hcp Fe (space group P63/mmc) | GGA-PBEsol | crystal density 9.471 g/cc | avg. NN distance rNN 2.377 Å | lattice constant a 2.427 Å | lattice parameter c 3.840 Å | average nearest-neighbor distance at the 12-coordinate Fe site 2.402 Å [experiment: Fe (Im-3m): density 7870 kg/m³ (at STP)]
CdHg2ZnS4 (space group #8), sheared by +4.5% between the [010] and [100] axes | GGA-PBEsol | strain-induced change in total energy 2.156 meV per atom | shearing stress 0.633 GPa
D023 hafnium trialuminide (space group #139), +0.75% biaxial strain parallel to (100) | PET-MAD-S 1.6 (machine-learned potential) | strain-induced change in total energy 1.131 meV per atom | direction-averaged in-plane stress σip (positive for tension) 1.478 GPa
Ta5NbN3 (space group #8) | GGA-PBEsol | calculated band-gap energy 0.0 eV
Ga2PSb (space group #166), same cell size and shape as In2PSb | GGA-PBEsol (remark: without LO-TO splitting) | maximum zone-center phonon frequency (no LO-TO splitting) 131 cm-1
AlBN2 (space group #59), under 6 GPa pressure | rev-vdW-DF2 | lowest zone-center optical phonon frequency (negative if imaginary) -382.1 cm-1
ScCu2InO4 (space group P-3m1), -2% biaxial strain in the (0001) plane | PET-OMAD-S+D3(BJ) (machine-learned potential) | strain-induced change in total energy 6.987 meV per atom | direction-averaged in-plane stress σip (positive for tension) -4.469 GPa
Hg4Zn4S7Se (space group #156), -3% strain applied along the [0001] axis | PW91 | calculated lowest direct bandgap 0.216 eV
SrGeTeS6 (space group #163) | r²SCAN | crystal density 3.552 g/cc | avg. NN distance rNN 2.464 Å | lattice constant a 6.274 Å | lattice parameter c 13.17 Å
ε-indium monoselenide, -1.6% biaxial strain parallel to (0001) | GW (G0W0@PBE) | calculated lowest direct bandgap 1.183 eV [experiment: unstrained InSe (P-6m2): band gap 1.31 eV (4 K, near-band-edge photoluminescence peak)]
Pd (space group Fm-3m) | r²SCAN | stiffness matrix element C44 63.43 GPa | melting temperature 1512 K | Hill-averaged Poisson ratio 0.395 | longitudinal wave velocity of the polycrystalline aggregate 4.538 km/s | polycrystalline transverse sound velocity 1.890 km/s | Debye temperature ΘD from the average sound velocity 258.2 K [experiment: C44 71.2 GPa (single crystal), melting point 1552 °C (cubic), Poisson's ratio 0.39 (296 K, annealed), longitudinal speed of sound 4540 m/s (fcc, 293 K), transverse speed of sound 2.005 km/s (cubic, 0 K), Debye temperature 274 K (bulk value)]
Al3As2Sb (space group #119) | r2SCAN+D3(BJ) (remark: doubtful) | CBM effective mass 0.34 m0
Li2AuAgSn2 (space group #187), +1% biaxial strain parallel to (0001) | PET-OMAD-S (machine-learned potential) | strain-induced change in total energy 1.908 meV per atom | direction-averaged in-plane stress σip (positive for tension) 1.569 GPa
In4Sb3Bi (space group #115) | SevenNet-0+D3(BJ) (machine-learned potential) | ΔHf 0.0 eV/atom
SiCO4 (space group #3), +4.5% biaxial strain parallel to (001), zero out-of-plane strain | SevenNet-0 (machine-learned potential) | lowest zone-center optical phonon frequency (negative if imaginary) 77.92 cm-1
Al2AsSb (space group #160), -3% strain applied along the [0001] axis | GGA-PBEsol | mean ε_trans 0.716 %
SrNbAsO6 (space group P312) | SCAN | hole effective mass (harmonic mean over directions) 5.776 m0
Mo6AlSi (space group #200) | SCAN | near-Fermi-level density of states (DOS, window half-width ≈ 0.2 eV) 0.492 states/eV per atom
Ga2AlAs3 (space group #44), -1% biaxial strain parallel to (001) | GGA-PBEsol (remark: without LO-TO splitting) | maximum zone-center phonon frequency (no LO-TO splitting) 362 cm-1
NaCl-type barium oxide, under 1 GPa pressure | r²SCAN (remark: without LO-TO splitting) | maximum zone-center phonon frequency (no LO-TO splitting) 126 cm-1 [experiment: BaO (Fm-3m) at ambient pressure: highest zone-centre phonon 146 cm⁻¹ (infrared TO mode)]
SrPbSnTiO6 (space group #82) | DFT-LDA | atomic volume 12 Å3/atom
HgZnCl4, sheet | GGA-PBE | electron affinity χ 4.9 eV
SnFeGe (space group Ima2), spins ferromagnetic | GGA-PBEsol | atomic volume 16 Å3/atom
ZrTi7N4 (space group #38) | GGA-PBE (remark: without LO-TO splitting) | maximum zone-center phonon frequency (no LO-TO splitting) 618 cm-1